DFT results

| Formula | Space group | Case | Functional | Remark | Result | experimental value |
|---|---|---|---|---|---|---|
| Ag2Al2S3Te | C2 | - | DFT-HSE06 | doubtful | mh* (harmonic average over directions) 1.200 mₑ | - |
| Ta2WCO2 | Amm2 | in the unit cell of Ta2WCN2 | DFT (LDA) | - | D(E) averaged from about 0.2 eV below to about 0.2 eV above EF 0.567 states/eV per atom | - |
| In2Se5S | P1 | uniaxial strain ∥ [001]: +2%, transverse dimensions constant | HSE06+D3(BJ) | - | computed minimum direct band gap 1.467 eV; strain energy 1.749 meV per atom; uniaxial stress (+ tensile, − compressive) 1.004 GPa | - |
| MgAl2HfO6 | R3 | - | HSE06+BSE | - | electron–hole binding energy of the lowest direct excitonic state 0.763 eV; energy of the first bright exciton 6.181 eV; n_BSE(589 nm) 1.974 | - |
| strontium thioaluminate (SrAl2S4) | I422 | - | DFT (LDA) | without LO-TO splitting | highest Γ-point phonon frequency 513 1/cm | - |
| NiGaO3 | P63/mmc | -0.5% biaxial strain in the (11-20) plane | DFT-HSE06 | - | magnetic moment 0.20 μB per atom | - |
| PbGeO4 | I-4m2 | - | PET-OMat-S (machine-learned potential) | - | lowest optical-branch frequency at the BZ center (negative for an imaginary mode) -43.14 1/cm | - |
| Ga4AlP3As2 | Imm2 | - | vdW-DF3-opt2 | - | computed Eg 1.15 eV | - |
| MoPt | P-6m2 | on the lattice of MoRu | DFT-r2SCAN | - | lowest optical-branch frequency at the BZ center (negative for an imaginary mode) 160.4 1/cm; phonon contribution to the basal-plane electrical resistivity at 300 K 8.414 μΩ-cm; c-axis electron-phonon resistivity at 300 K 11.19 μΩ-cm; dimensionless electron–phonon coupling λel-ph 0.584; electron mean free path λ (300 K) 8.444 nm | - |
| YLi5F8 | I-4m2 | - | DFT-r2SCAN | - | lowest optical-branch frequency at the BZ center (negative for an imaginary mode) 57.90 1/cm | - |
| Ga3Al2P4Sb | R3m | - | MACE-MPA-0 (machine-learned potential) | - | bulk modulus 76 GPa | - |
| barium hexafluoronickelate(IV) (BaNiF6) | R-3m | - | DFT-PBEsol | - | lowest optical-branch frequency at the BZ center (negative for an imaginary mode) -34.93 1/cm; mean electronic dielectric constant ε∞ 3.180; directionally averaged long-wavelength refractive index 1.783; birefringence (ne − no) 0.066 | - |
| DyRuAsO | P4/nmm | in the unit cell of LaRuAsO | DFT-r2SCAN | - | D(E) averaged from about 0.2 eV below to about 0.2 eV above EF 1.491 states/eV per atom; spin polarisation near the Fermi level -75.68 %; largest single-site spin moment (m_max) 4.651 μ_B | DyRuAsO (Pmmn): ordered moment = 7.6 μB (for Dy, give or take 0.1, at 1.5 K, by neutron diffraction, on a polycrystal) |
| YFBr2 | P6_3/mmc | - | vdW-DF3-opt1 | - | lowest optical-branch frequency at the BZ center (negative for an imaginary mode) 20.59 1/cm | - |
| SrYCuS3 | Cmcm | - | DFT-PBEsol | - | formation energy -1.77 eV/atom | - |
| ScCdNi4 | F-43m | - | HSE03 | - | D(E) averaged from about 0.2 eV below to about 0.2 eV above EF 0.454 states/eV per atom | - |
| Ca4CdAs | P4/mmm | - | DFT-PBEsol | - | C33 65.09 GPa; C44 13.64 GPa; direction-averaged ωp 2.692 eV; basal-plane Drude plasma energy ħω_p 3.109 eV; c-axis Drude plasma frequency 1.548 eV; bulk resistivity × MFP, directional mean 30.58 10⁻¹⁶ Ω m² | - |
| In5PSb4 | R3m | - | DFT-PBEsol | without LO-TO splitting | highest Γ-point phonon frequency 290 1/cm | - |
| LuScB2O6 | R-3 | in the unit cell of LuAlB2O6 | DFT-r2SCAN | - | computed Eg 5.36 eV | - |
| Mg3Pt2Ag | P4/mmm | - | PBEsol+SOC | - | D(E) averaged from about 0.2 eV below to about 0.2 eV above EF 0.269 states/eV per atom | - |
| KAcPb2Se4 | I4/mmm | - | mBJ | - | computed Eg 1.56 eV | - |
| KAgZn3O4 | Cm | +0.8% (010) biaxial strain | DFT-HSE06 | - | cell volume per atom 13.9 Å³ per atom | - |
| K3SeO4H | P-43m | - | SG4 | - | cell volume per atom 19.7 Å³ per atom | - |
| Sc3Ru3Ge2Si | P-62m | - | DFT (LDA) | - | cell volume per atom 15.1 Å³ per atom | - |
| MgCd4S5 | I-4m2 | - | DFT-r2SCAN | - | static dielectric constant 8.4 | - |
| ZnGa2O4 | Imma | - | DFT-PBEsol | - | formation energy -1.80 eV/atom | - |
| Ga2B2As2PSb | P2 | - | DFT-PBEsol | - | Debye temperature from elastic constants 419.3 K | - |
| SrLa2Te2F4 | I4/mmm | - | DD-RSH-CAM | - | computed minimum direct band gap 1.799 eV | - |
| NaIrF6 | R-3 | - | DFT-PBEsol | doubtful: it relaxed to a cell whose proportions differ from the given one's by over 8%; without LO-TO splitting | highest Γ-point phonon frequency 659 1/cm | - |
| SrRhSi | P4/nmm | - | HISS+SOC | - | D(E) averaged from about 0.2 eV below to about 0.2 eV above EF 0.400 states/eV per atom | - |
| SrCa3N4H2 | P1 | - | DFT-PBEsol | - | computed Eg 0.00 eV | - |
| SrMg3Cu2 | P6/mmm | in the unit cell of SrMg3Ag2 | DFT-PBEsol | - | D(E) averaged from about 0.2 eV below to about 0.2 eV above EF 0.525 states/eV per atom; direction-averaged ωp 5.715 eV; basal-plane Drude plasma energy ħω_p 5.128 eV; c-axis Drude plasma frequency 6.737 eV; bulk resistivity × MFP, directional mean 12.20 10⁻¹⁶ Ω m²; product of resistivity and electron mean free path in the ab plane 14.32 10⁻¹⁶ Ω m² | - |